Simulation summary

PET-OMAD-S (machine-learned potential) run on Y4Sb3S [Pmm2, #25] finished: K_0 = 65 GPa
mBEEF run on Si3GeSn2 [P3m1], -3% biaxial strain in the (0001) plane finished: average DOS within approximately ±0.4 eV of the Fermi level = 0.173 states/eV per atom
PBEsol run on K3AsP2 [C2/c, #15] finished: lowest ω_opt(Γ) (< 0 if imaginary) = 36.70 cm-1
HSE06 run on lithium niobite (LiNbO2), -3% uniaxial strain along [1-100] finished: calculated E_g = 2.24 eV
MACE-MPA-0 (machine-learned potential) run on cubic perovskite lanthanum iron oxide finished: ΔE relative to P4/mbm = 58.95 meV atom⁻¹
PBEsol run on MAX-phase V2GaC, -1.2% biaxial strain in the (10-10) plane finished: average DOS within approximately ±0.2 eV of the Fermi level = 0.551 states/eV per atom, E_strain = 4.443 meV atom⁻¹, mean in-plane stress σ_∥ (positive = tensile) = -5.161 GPa
TASK run on lanthanum gadolinium oxide [P2/c, #13] finished: net magnetic moment μ = 1.40 μ_B/atom
LDA run on Fe3GaCd2 [P4/mmm, #123] (remark: doubtful: it relaxed to a cell whose proportions differ from the given one's by over 8%) finished: volume = 13.5 A^3/atom
WC run on Fe3Sn [P63/mmc, #194] finished: volume = 13.3 A^3/atom; vs experimental value: volume = 13.98 Å³/atom (diffraction)
LDA run on Sc4TeSe5 [C2] finished: E_f = -1.61 eV per atom
MGGAC run on silicon(IV) iodide [I-43m, #217] finished: median photon energy hν for optical transitions = 8.622 eV
SG4 run on Ca4AgPd3Zn2 [C2, #5] finished: average DOS within approximately ±0.2 eV of the Fermi level = 0.438 states/eV per atom
r2SCAN run on Pt2PbSn [Fdd2, #43] finished: volume = 21.3 A^3/atom
LDA run on divanadium trioxide [C2/m, #12] finished: average DOS within approximately ±0.2 eV of the Fermi level = 0.693 states/eV per atom
PBEsol run on HfNb2Mo [Immm, #71] finished: volume = 17.7 A^3/atom
HSE06 run on Cs3NbO4 [Imm2, #44] finished: volume = 26.9 A^3/atom
r2SCAN run on ZrNbGe [I4/mmm, #139] finished: volumetric mass density = 7.642 g/cm3, average nearest-neighbor distance = 2.776 Å, cell length a = 3.864 Å, c-axis length = 14.95 Å, average of the 8 shortest interatomic distances from the Nb site = 2.762 Å
LAK run on SrZrN2 [I-42d, #122], at 3 GPa finished: m_e* = 0.65 m_e
OFR2 run on Zr7Mo [I4/mmm] finished: average DOS within approximately ±0.2 eV of the Fermi level = 1.583 states/eV per atom
r2SCAN run on Mn2Pd3Al [P4mm, #99], no spin (remark: doubtful: it includes the strain energy of another functional's geometry) finished: energy difference ΔE with respect to the ferromagnetically initialised state = 1866 meV per Mn atom
r2SCAN run on Sc2In2P3F3 [C2, #5] finished: calculated smallest valence-to-conduction band gap at the same k-point = 0.864 eV
HSE06 run on Li2Ba2SbBi [P-6m2, #187] finished: cell length a = 4.949 Å, c-axis length = 9.195 Å, volumetric mass density = 5.272 g/cm3, average nearest-neighbor distance = 3.122 Å, shortest Ba–X distance (X in the first shell) = 3.651 Å, longest Ba–X distance (X = first-shell neighbor) = 3.684 Å
BLYP run on VCo6Ge [P4/mmm] finished: calculated E_g = 0.00 eV
SG4 run on Sr4CuAg3Zn2 [Cm, #8], +2% biaxial strain in the (001) plane, other dimensions held finished: average DOS within approximately ±0.2 eV of the Fermi level = 0.521 states/eV per atom
PBEsol run on V4Fe5Al [P4/mmm, #123] finished: volumetric mass density = 7.440 g/cm3, average nearest-neighbor distance = 2.438 Å, cell length a = 2.828 Å, c-axis length = 14.23 Å, average of the 14 shortest interatomic distances from the Al site = 2.638 Å
PBEsol run on caesium hexafluorouranate(V) [R-3, #148] finished: K_0 = 9 GPa
r2SCAN run on ordered In0.75Al0.25As [P1, #1] finished: volume = 27.0 A^3/atom
MS-B86bl run on HfZrSiO6 [I4mm, #107], on the lattice of HfZrTiO6 (remark: doubtful) finished: m_h* (harmonic average over directions) = 1.069 m_e
r2SCAN run on Pb3SnTe4 [Cmmm, #65] finished: calculated smallest valence-to-conduction band gap at the same k-point = 0.636 eV
HSE06 run on LiAgIn2Se4 [I-4, #82], +2% biaxial strain in the (100) plane finished: c-axis length = 12.02 Å, volumetric mass density = 4.953 g/cm3, average nearest-neighbor distance = 2.603 Å, shortest In–X distance (X in the first shell) = 2.605 Å, longest In–X distance (X = first-shell neighbor) = 2.611 Å, strain component in the direction normal to (100) = -2.645 %
rVV10 run on C4H6N4O3S2 [P-1, #2] finished: volume = 10.6 A^3/atom; vs experimental value: volume = 10.81 Å³/atom (100 K, diffraction)
HSE06+BSE run on cadmium hexafluorozirconate [P-31c, #163], -1.5% biaxial strain in the (0001) plane finished: exciton binding energy (lowest direct state) = 2.150 eV, lowest bright exciton energy = 6.034 eV, refractive index at 589 nm including excitonic effects = 1.549